According to GGA-PBEsol, Mg2MoInO6 (R3) (+1% biaxial strain in the (0001) plane) has a volume of 11.2 Å³/atom.
According to GGA-PBEsol, cubic Rb3TaTe4 (I-43m) has a volume of 41.1 Å³/atom.
At the HSE level, cubic Zr4BN3 (Pm-3m) (at 6 GPa) shows a volume of 12.2 Å³/atom.
At the r2SCAN+D3(BJ) level, cubic Pd7Tl (Fm-3m) shows a volume of 15.4 Å³/atom.
According to r²SCAN, orthorhombic Mg2PtPd3 (Cmmm) has a volume of 15.4 Å³/atom.
According to SevenNet-0 (machine-learned potential), La6In2GaGe (F222) has a volume of 30.6 Å³/atom.
According to MACE-MPA-0 (machine-learned potential), cubic MnNi7 (Fm-3m) (at 8 GPa) has a volume of 10.8 Å³/atom.
According to PET-MAD-S 1.6 (machine-learned potential), PbMgSeTe (P2/m) has a volume of 27.9 Å³/atom.
At the PET-MAD-S 1.6 (machine-learned potential) level, orthorhombic Pd5Al3 (Cmmm) shows a volume of 14.4 Å³/atom.
At the GGA-PBEsol level, InGa4As3P2 (R3m) shows a volume of 22.7 Å³/atom.
Experiment gives unstrained BaSi2 (P-3m1) a volume of 25.20 Å³/atom (diffraction). According to SevenNet-l3i5 (machine-learned potential), trigonal barium silicide (P-3m1) (-1.6% uniaxial strain along [11-20]) has a volume of 25.8 Å³/atom.
According to PET-OMat-S (machine-learned potential), BaMoBiO6 (P312) has a volume of 17.4 Å³/atom.